Compound & Space group & Method & Atomic volume [A^3/atom] & lab value \\
\hline
Y6Pt5Ag & Immm & r²SCAN & 21 & - \\
triclinic Cl$_{6}$Hg$_{2}$Mg & P$\bar{1}$ & r2SCAN+rVV10 & 25 & - \\
orthorhombic As$_{3}$Ba$_{3}$Ga & Cmce & r2SCAN+rVV10 & 32 & As3Ba3Ga (Pnma): volume = 32.41 Å³/atom (200 K, diffraction) \\
triclinic Cl$_{2}$F$_{5}$Sb & P$\bar{1}$ & r2SCAN+rVV10 & 19 & - \\